{"formula": "NaCr5Se8", "sg": "P-1", "xc": "r²SCAN", "enthalpy of formation [eV atom⁻¹]": -0.88}
{"formula": "Li2CrV3O8", "sg": "C2/m", "xc": "r2SCAN+U", "enthalpy of formation [eV atom⁻¹]": -2.46}
{"formula": "petedunnite (CaZnSi2O6)", "sg": "C2/c", "xc": "r²SCAN", "enthalpy of formation [eV atom⁻¹]": -2.87}
{"formula": "ScCoSn", "sg": "I4/mmm", "xc": "r²SCAN", "enthalpy of formation [eV atom⁻¹]": -0.43}
{"formula": "KN2", "sg": "I4/mmm", "xc": "r²SCAN", "enthalpy of formation [eV atom⁻¹]": -0.20}
{"formula": "MnHf2Cl6", "sg": "P-3m1", "xc": "r2SCAN+U", "enthalpy of formation [eV atom⁻¹]": -1.69}
{"formula": "MnBr2", "sg": "Pnnm", "xc": "r2SCAN+U+rVV10", "enthalpy of formation [eV atom⁻¹]": -1.22, "experiment": "MnBr2 (hexagonal, P-3m1): formation enthalpy -384.9 kJ/mol (298 K)"}
{"formula": "Na3Mn3SbP2", "sg": "P4/nmm", "xc": "r2SCAN+rVV10", "enthalpy of formation [eV atom⁻¹]": -0.61}
{"formula": "Ba2MnPtO6", "sg": "P-6m2", "xc": "r2SCAN+U", "enthalpy of formation [eV atom⁻¹]": -2.16}
{"formula": "Ta3B8", "sg": "P6/mmm", "xc": "PBE", "enthalpy of formation [eV atom⁻¹]": -0.55}
{"formula": "LiCoCrO3", "sg": "C2/m", "xc": "r2SCAN+U", "enthalpy of formation [eV atom⁻¹]": -2.00}
{"formula": "Zr5Bi3", "sg": "C2/c", "xc": "PBE", "enthalpy of formation [eV atom⁻¹]": -0.34}
{"formula": "Th2TeI2", "sg": "R-3m", "xc": "optB86b-vdW", "enthalpy of formation [eV atom⁻¹]": -1.06}
{"formula": "Ni2SeS", "sg": "P-6m2", "xc": "r²SCAN", "enthalpy of formation [eV atom⁻¹]": -0.40}
{"formula": "KAgF3", "sg": "I4/mcm", "xc": "r²SCAN", "enthalpy of formation [eV atom⁻¹]": -2.04}
{"formula": "Li2BaBeAs2", "sg": "I4/mmm", "case": "non-spin-polarized", "xc": "r²SCAN", "enthalpy of formation [eV atom⁻¹]": -0.80}
{"formula": "LiCu(CN)2", "sg": "P31m", "xc": "r²SCAN", "enthalpy of formation [eV atom⁻¹]": -0.04}
{"formula": "FeF4", "sg": "I41md", "xc": "PBE", "enthalpy of formation [eV atom⁻¹]": -1.92}
{"formula": "CsCdBr3", "sg": "Pnma", "xc": "HSEsol", "enthalpy of formation [eV atom⁻¹]": -1.41, "experiment": "CsCdBr3 (P63/mmc): formation enthalpy -743 kJ/mol (powder, 298.1 K, solution calorimetry)"}
{"formula": "rhombohedral ZnIn2S4", "sg": "R3m", "xc": "r2SCAN+rVV10", "enthalpy of formation [eV atom⁻¹]": -0.76}
{"formula": "PuAsTe", "sg": "P4/nmm", "xc": "r2SCAN+rVV10", "enthalpy of formation [eV atom⁻¹]": -1.14}
{"formula": "CuZnPS4", "sg": "I-4", "xc": "r²SCAN", "enthalpy of formation [eV atom⁻¹]": -0.50}
{"formula": "MgCl2", "sg": "Pa-3", "xc": "r2SCAN+rVV10", "enthalpy of formation [eV atom⁻¹]": -2.13, "experiment": "MgCl2 (trigonal, R-3m): formation enthalpy -641 kJ/mol, or -2.21 eV/atom"}
{"formula": "TlHgF2", "sg": "I4/mmm", "xc": "r2SCAN+rVV10", "enthalpy of formation [eV atom⁻¹]": -1.62}
{"formula": "EuTa3Se6", "sg": "P6322", "xc": "r²SCAN", "enthalpy of formation [eV atom⁻¹]": -1.23}
{"formula": "Rb2Mn2HF5", "sg": "Cm", "xc": "r2SCAN+U", "enthalpy of formation [eV atom⁻¹]": -2.56}
{"formula": "TiRe2Si", "sg": "Fm-3m", "xc": "PBE", "enthalpy of formation [eV atom⁻¹]": -0.29}
{"formula": "NaLuMnSc2F12", "sg": "P1", "xc": "r²SCAN", "enthalpy of formation [eV atom⁻¹]": -3.86}
{"formula": "D022 TiAl3", "sg": "I4/mmm", "xc": "PBE", "enthalpy of formation [eV atom⁻¹]": -0.40, "experiment": "formation enthalpy -34 kcal/mol"}
{"formula": "LuYBi2", "sg": "R-3m", "xc": "r2SCAN+rVV10", "enthalpy of formation [eV atom⁻¹]": -1.03}
{"formula": "YPd2Si", "sg": "Pnma", "xc": "PBE", "enthalpy of formation [eV atom⁻¹]": -0.99}
{"formula": "Rb3CaMgSbO6", "sg": "C2", "xc": "r²SCAN", "enthalpy of formation [eV atom⁻¹]": -2.10}